{"formula": "NiTe", "sg": "R3m, rhombohedral", "xc": "DFT-r2SCAN", "mean atomic volume [A^3/atom]": 19.1, "lab value": "NiTe (P63/mmc): volume 18.15 Å³/atom (diffraction)"}